| compound | space group | system | functional | remark | result | experiment |
|---|---|---|---|---|---|---|
| GdMg₄Ag₅ | No. 83 | - | r²SCAN | - | E_f -0.18 eV per atom | - |
| LuAuTe2 | P3m1 | - | r2SCAN+rVV10 | - | cell volume per atom 30.6 Å³/atom | - |
| BaSrTiO4 | P21 | - | r²SCAN | - | cell volume per atom 19.1 Å³/atom | - |
| Gd₂PdN₂ | No. 139 | - | GGA-PBE | - | crystal density 9.44 g/cm³; formation energy with respect to competing phases -31 meV atom⁻¹; cohesive energy (E_coh) 5.62 eV per atom; N(EF) 0.02 per eV per atom | - |
| S₈O | No. 36 | - | revPBE+D3 | - | cell volume per atom 22.7 Å³/atom | S8O (Pca21): volume 23.66 Å³/atom (diffraction) |
| P₂NBr₇ | No. 5 | - | r2SCAN+D4 | - | crystal density 3.29 g/cm³; formation energy with respect to competing phases 28 meV atom⁻¹ | - |
| Na₂Mn₂O(AsO₄)₂ | No. 8 | - | r2SCAN+U | - | maximum atomic magnetic moment μ_max 3.16 μB; magnetisation μ0M 0.00 T; energy change from FM to the most stable non-FM ordering -51 meV per magnetic atom | - |
| LaSmSb | No. 129 | - | r²SCAN | 4f moments left out; the magnetic order is undecided | net magnetic moment μ 0.13 μB per atom | - |
| Cs₂LiBiF₆ | No. 225 | - | r²SCAN | - | cell volume per atom 17.7 Å³/atom | - |
| LuIrIn₅ | No. 123 | - | PBE, from the elastic constants | - | longitudinal elastic wave velocity of the polycrystalline aggregate 3.41 km/s; polycrystalline transverse sound velocity 1.74 km/s; θD from the elastic constants Cij 203 K | - |
| NaCuFe2Te4 | Cm | - | r²SCAN | - | maximum atomic magnetic moment μ_max 3.37 μB; magnetisation μ0M 0.00 T; energy change from FM to the most stable non-FM ordering -310 meV per magnetic atom | - |
| RbZn4P3 | P4/mmm | gap: HSE06, wavelength: 589, thickness: 500 | r²SCAN | - | calculated Kane energy EP of the lowest direct interband transition 0.06 eV | - |
| Li₂CuGa | No. 129 | - | r²SCAN | - | E_f -0.24 eV per atom | - |
| LiSrAs | No. 194 | start: r²SCAN | G₀W₀@r2SCAN | - | lowest direct r2SCAN+G0W0 bandgap 2.34 eV; smallest vertical gap minus band gap by single-shot GW on r2SCAN orbitals 0.01 eV | - |
| AmNiBN | No. 129 | - | r²SCAN | - | maximum atomic magnetic moment μ_max 5.69 μB; magnetisation μ0M 0.00 T; abs(P(EF)) 0.0 %; energy change from FM to the most stable non-FM ordering -13 meV per magnetic atom | - |
| KNaMn2O4 | P21/m | - | r2SCAN+U+rVV10 | - | calculated VBM–CBM gap 1.99 eV | - |